DFT results

crystal & symmetry & case & functional & remark & result & experiment \\
\hline
Ag$_{2}$Y & Fd$\bar{3}$m, no. 227 & - & DFT (r2SCAN) & - & compression modulus 81 GPa & - \\
GaAlN2 & P3m1 & - & optB88-vdW & doubtful: it includes the strain energy of another functional's geometry & E − E(Cm order, 50% unlike pairs) 4.596 meV atom⁻¹ & - \\
β-Ag$_{3}$VO$_{4}$ & - & - & r2SCAN+SOC & - & m$_{e}$* 0.67 m₀ & - \\
In$_{3}$Ga$_{3}$As$_{4}$Sb$_{2}$ & P3m1, no. 156 & - & DFT (PBEsol) & - & mean atomic volume 27.4 Å³ per atom & - \\
Ga$_{6}$P$_{5}$As & P$\bar{4}$m2, no. 115 & under uniaxial strain of -0.5% in the [100] direction & GLLB-SC & - & calculated E$_{g}$^dir 2.379 eV & - \\
A15 V$_{3}$Ge & Pm$\bar{3}$n, no. 223 & - & SevenNet-0 (machine-learned potential) & - & mean atomic volume 13.5 Å³ per atom & volume 13.65 Å³/atom (diffraction) \\
B$_{3}$NP$_{2}$ & Imm2, no. 44 & +2% (100) biaxial strain & DFT (PBEsol) & doubtful & mean electronic dielectric constant ε$_{∞}$ 8.678; polarization-averaged long-wavelength refractive index 2.946 & - \\
SrAl2TiO6 & P4/mmm & - & DFT (PBE) & - & heat of formation -2.58 eV/atom & - \\